Computed values

crystal & symmetry & observed & functional & V/N [Å^3/atom] \\
\hline
YSc$_{24}$In$_7$S$_{48}$ & #146 & - & r2SCANh & 21.5 \\
Ta$_3$TeI$_4$Br$_3$ & #156 & - & HSE06+D3 & 28.1 \\
HgCo15(CO3)16 & R-3 & - & r2SCAN+U & 9.6 \\
SrLa$_2$Se$_4$ & #122 & - & r2SCAN+rVV10 & 27.1 \\
BaSb$_2$S$_4$ & #14 & volume 26.58 Å³/atom (diffraction) & r2SCAN+rVV10 & 26.5 \\
YHf$_5$N$_6$ & #12 & - & r2SCAN meta-GGA & 12.0 \\
Ba$_7$Bi$_4$O & #12 & - & r2SCAN+rVV10 & 43.7 \\
In$_4$GeSe$_4$ & #205 & - & HSE06 hybrid DFT & 28.6 \\